Computed values

[optB88-vdW] 1T-HfS2, 2D sheet, 1 ML (remark: doubtful: it includes the strain energy of another functional's geometry): formation enthalpy = -1.7 eV atom⁻¹
[mBJ] Cs2PdF6 (No. 225): electron band mass = 7.37 m_0
[PBE+D3(BJ)] HfSnS4 (No. 12), 2D sheet, 2 layers thick: cleavage energy E_cl = 0.4 J/m^2
[PET-OMat-S (machine-learned potential)] ordered W0.5Mo0.5S1.5Se0.5 (No. 156), Cr-for-Mo substitution, 1 out of 4 (remark: doubtful: it includes the strain energy of another functional's geometry): energy of substitution = 0.7 eV
[PBEsol] ZrCuSiAs (No. 129): volume = 16 Å3/atom
[PBEsol] hcp Sc (No. 194): out-of-plane (c-axis) ρλ product = 5.024 10⁻¹⁶ Ω m²
[PBE] orthorhombic MgSiN2 (Pna21), C substituting for N (site 1 of 2), 1 in 16 (remark: doubtful: it includes the strain energy of another functional's geometry): energy of substitution = 4.1 eV
[B3LYP] BaPbS2O6 (No. 11) (remark: doubtful: it includes the strain energy of another functional's geometry): ΔE_mix vs. Pnma PbSO3 and Pnma BaSO3 = 4.516 meV/atom
[PBEsol] RuNiGeSi(0 0 1) surface (No. 4), 9.3 Å thick film: WF = 4.4 eV
[PBE] α-Co(10-10) surface, 8.6 Å thick film: DOS within ~0.2 eV of E_F = 0.987 states/eV per atom, spin polarization P close to the Fermi level = -70.11 %, max. atomic spin moment m_s = 1.843 Bohr magnetons
[PBEsol] GaAs(1 1 0) surface, 8.0 Å thick film: surface energy σ = 0.7 J/m^2; vs observed: surface energy = 0.73 J/m² (single crystal, (110) face, indentation bend fracture)
[SevenNet-l3i5 (machine-learned potential)] HfGeZrTiO8 (No. 3): incompressibility = 176 GPa
[PBE] ordered NiGe0.5Si0.5(1 1 0) surface (No. 25), 6.9 Å thick film: mean NN distance = 2.356 angstrom, slab thickness between the outermost nuclei = 4.825 angstrom, shortest interatomic distance = 2.307 angstrom
[HSE06] MoPBr, sheet (remark: doubtful): ionisation energy = 3.8 eV
[PBE+D3(BJ)] ordered W0.75Mo0.25S1.75Se0.25 (No. 156): theoretical largest spacing between adjacent energy levels near the Fermi level = 0.699 eV, theoretical gap between the highest occupied and lowest unoccupied levels = 0.699 eV
[r2SCAN+rVV10] quartz-type GeO2(0001) surface, 5.8 Å thick film: ionisation energy = 8.5 eV
[HSE06] CoAl2O4 (Fd-3m): theoretical largest spacing between adjacent energy levels near the Fermi level = 5.093 eV, theoretical gap between the highest occupied and lowest unoccupied levels = 5.093 eV, max. atomic spin moment m_s = 2.502 Bohr magnetons; vs observed: ordered moment = 1.9 μB (spinel, for Co, 3 K, neutron powder diffraction); CoAl2O4 (Fd-3m): band gap = 3.9 eV (powder, nanostructure, diffuse reflectance)
[LDA] RuNiAl6(11-20) surface (No. 187), 4.2 Å thick film: theoretical E_g = 0.0 eV
[PBEsol] Cs2NaFeF6 (Fm-3m): cell length a = 8.700 angstrom, theoretical density = 4.626 g cm⁻³, mean NN distance = 2.233 angstrom, shortest interatomic distance = 1.969 angstrom; vs observed: a = 8.739 Å (diffraction)
[HSE06@PBE] BN (No. 187), 2D sheet, 4 layers thick: theoretical E_g = 5.7 eV; vs observed: BN (P-6m2): optical gap = 5.83 eV (film, 1 layer, UV-vis absorption)
[r²SCAN] ordered Sn0.25Ge0.25Si0.5O2 (No. 44), neutral H interstitial defect, 36 atoms per supercell, pure elements as reference: formation energy E_f = 2.6 eV
[PBEsol] Si, neutral Li interstitial defect, 54 atoms per supercell, pure elements as reference: formation energy E_f = 0.1 eV
[AM05] Mn2PAs (Pmc21), (010) surface, 5.9 Å film: WF = 3.4 eV
[r²SCAN] InC (P63/mmc): DOS within ~0.2 eV of E_F = 0.426 states/eV per atom, average Fermi velocity = 6.330 10⁵ m/s
[PBE0] Li16Nb2N8O (No. 148), neutral vacancy on the Li sublattice (next to 6 Li, 3 N and 1 O), 27-atom host supercell: theoretical gap between the highest occupied and lowest unoccupied levels = 0.000 eV, M_tot per cell = 1 Bohr magnetons, max. atomic spin moment m_s = 0.223 Bohr magnetons
[optB88-vdW] In(10-10) surface (No. 194), 5.7 Å thick film: WF = 4.2 eV; vs observed: In (I4/mmm): work function = 4.12 eV
[optB88-vdW] TaWTe4 (No. 187), neutral vacancy on the Te sublattice (next to 3 Ta), 24 atoms per supercell, pure elements as reference (remark: doubtful: it includes the strain energy of another functional's geometry): formation energy E_f = 2.0 eV
[SCAN] L12 Cu3Pt (remark: doubtful: it includes the strain energy of another functional's geometry): formation enthalpy = -0.2 eV atom⁻¹; vs observed: formation enthalpy = -43.2 kJ/mol
[r²SCAN] ScB2, (11-20) thin film, thickness: approx. 8 Å (remark: doubtful): DOS within ~0.2 eV of E_F = 0.334 states/eV per atom
[LDA] MoN(11-20) surface (No. 194), 5.7 Å thick film: WF = 4.3 eV; vs observed: MoN (phase not stated): work function = 5.33 eV (capacitor top electrode material)
[PBEsol] Ga6P5As (No. 156), neutral Ga-on-P antisite (site 3 of 5), 36-atom host supercell (remark: doubtful: the moment doesn't fit the electron count, so bands are partly filled on this k-mesh): M_tot per cell = 0.875 Bohr magnetons, max. atomic spin moment m_s = 0.129 Bohr magnetons
[r²SCAN] Hf3Rh3SiGe2 (No. 174) (remark: doubtful: the cell and its end members may not have kept one structure): ΔE_mix vs. P-62m HfRhGe and P-62m HfRhSi = -1.997 meV/atom